{"formula": "Ca2 Pb3 Sb2 Sn1", "sg": "P-4m2, #115", "xc": "PET-OMAD-S (machine-learned potential)", "volume per atom [Å³/atom]": 27.6}
{"formula": "Ag3 P7 Sn1", "sg": "P2₁/m, #11", "xc": "PET-OMat-S (machine-learned potential)", "volume per atom [Å³/atom]": 20.6, "measured": "volume 19.82 Å³/atom (diffraction)"}
{"formula": "Hf1 Mo1 N2", "sg": "P-6m2, #187", "xc": "PBEsol", "volume per atom [Å³/atom]": 10.6}
{"formula": "Mo1 N2 V1", "sg": "P4/mmm, #123", "case": "pressure: 9 GPa", "xc": "PET-OMat-S (machine-learned potential)", "volume per atom [Å³/atom]": 9.3}
{"formula": "MgAgZnSn", "sg": "F-43m", "xc": "PBEsol", "volume per atom [Å³/atom]": 19.2}
{"formula": "Al1 C1", "sg": "P6₃/mmc, #194", "xc": "PBEsol", "volume per atom [Å³/atom]": 11.4}
{"formula": "Au1 C2 N2 Na1", "sg": "R-3, #148", "case": "pressure: 2.5 GPa", "xc": "r²SCAN+rVV10", "volume per atom [Å³/atom]": 15.3}
{"formula": "C15 ScAl₂", "case": "uniaxial [111] strain of -1.5%", "xc": "PET-OMAD-S (machine-learned potential)", "volume per atom [Å³/atom]": 17.6}
{"formula": "Ca1 O3 Sn1", "sg": "R-3, #148", "xc": "PET-OMAD-S (machine-learned potential)", "volume per atom [Å³/atom]": 13.3, "measured": "volume 13.29 Å³/atom (diffraction)"}
{"formula": "Si6 Ti1 W1 Zr1", "sg": "P2, #3", "case": "under biaxial strain of +0.75% in the (001) plane", "xc": "r²SCAN", "volume per atom [Å³/atom]": 14.7}
{"formula": "Bi2TiAlO6", "sg": "Fm-3m", "xc": "r²SCAN", "volume per atom [Å³/atom]": 11.5}
{"formula": "Au4 O4 V1", "sg": "I-42m, #121", "case": "uniaxial [001] strain of +1%", "xc": "PBEsol", "volume per atom [Å³/atom]": 14.9}
{"formula": "H1 I1 Ni1", "sg": "P6₃/mmc, #194", "xc": "PET-OMAD-S (machine-learned potential)", "volume per atom [Å³/atom]": 16.9}
{"formula": "Nb2 S5", "sg": "I4/mmm, #139", "xc": "GFN1-xTB (tight binding)", "volume per atom [Å³/atom]": 32.5}
{"formula": "wurtzite CdSe", "sg": "P6₃mc, #186", "xc": "r²SCAN+D3(BJ)", "volume per atom [Å³/atom]": 28.3, "measured": "volume 28.05 Å³/atom (diffraction)"}
{"formula": "Ru2GeSi", "sg": "Pmn21", "case": "-1% biaxial strain in the (001) plane", "xc": "PBEsol", "volume per atom [Å³/atom]": 13.7}
{"formula": "ordered ScIn₀.₅Ga₀.₅O₃", "sg": "Cm, #8", "case": "under biaxial strain of -1.2% in the (001) plane", "xc": "SevenNet-0+D3(BJ) (machine-learned potential)", "volume per atom [Å³/atom]": 11.8}
{"formula": "LiAgFe2O4", "sg": "P2/m", "xc": "PET-OMat-S (machine-learned potential)", "volume per atom [Å³/atom]": 12.3}
{"formula": "ordered Hf₀.₂₅Zr₀.₅Ti₀.₂₅N", "sg": "P2/m, #10", "xc": "PET-OMAD-S (machine-learned potential)", "volume per atom [Å³/atom]": 11.1}
{"formula": "TiCo2Be", "sg": "Fm-3m", "xc": "PET-OMat-S (machine-learned potential)", "volume per atom [Å³/atom]": 10.9}
{"formula": "HfSe2", "sg": "P21/c", "xc": "r²SCAN", "volume per atom [Å³/atom]": 23.3}
{"formula": "Bi1 Cu1 In1 Zr1", "sg": "P4/nmm, #129", "xc": "MACE-MPA-0 (machine-learned potential)", "volume per atom [Å³/atom]": 21.6}
{"formula": "ordered Ga₀.₅Al₀.₅As", "sg": "P3m1, #156", "case": "ordered, space group P3m1, 33% unlike pairs", "xc": "PBE", "volume per atom [Å³/atom]": 23.8}
{"formula": "ordered Ge₀.₆₂₅Si₀.₃₇₅", "sg": "P3m1, #156", "xc": "GFN1-xTB (tight binding)", "volume per atom [Å³/atom]": 23.3}
{"formula": "beta-cristobalite SiO₂", "sg": "I-42d, #122", "case": "under biaxial strain of +0.5% in the (001) plane", "xc": "BKS (force field)", "remark": "doubtful", "volume per atom [Å³/atom]": 17.0, "measured": "unstrained SiO2 (P3221): volume 12.56 Å³/atom (diffraction)"}
{"formula": "B2 Cr1", "sg": "P6₃/mmc, #194", "case": "pressure: 8 GPa", "xc": "PET-MAD-S 1.6 (machine-learned potential)", "volume per atom [Å³/atom]": 7.5, "measured": "B2 Cr1 (P6/mmm) at ambient pressure: volume 7.82 Å³/atom (diffraction)"}
{"formula": "Mo1 Sn1 Te4", "sg": "P-6m2, #187", "xc": "rev-vdW-DF2", "volume per atom [Å³/atom]": 28.1}
{"formula": "ordered Ge₀.₄Sn₀.₆", "sg": "R-3m, #166", "xc": "GFN1-xTB (tight binding)", "volume per atom [Å³/atom]": 29.9}
{"formula": "Hf1 Mg1 O3", "sg": "C2/m, #12", "xc": "MACE-MPA-0 (machine-learned potential)", "volume per atom [Å³/atom]": 12.8}
{"formula": "ordered ZnS₀.₂₅Se₀.₂₅Te₀.₅", "sg": "Cm, #8", "xc": "PBE", "volume per atom [Å³/atom]": 25.9}
{"formula": "Co2 Ge1 S2 Se1", "sg": "P2₁, #4", "case": "under biaxial strain of -2.4% in the (010) plane", "xc": "PET-OMat-S (machine-learned potential)", "volume per atom [Å³/atom]": 14.1}
{"formula": "ferroelectric LiNbO₃", "sg": "R3c, #161", "case": "pressure: 6 GPa", "xc": "PBEsol", "volume per atom [Å³/atom]": 10.0, "measured": "LiNbO3 (R3c) at ambient pressure: volume 10.62 Å³/atom (293 K, diffraction)"}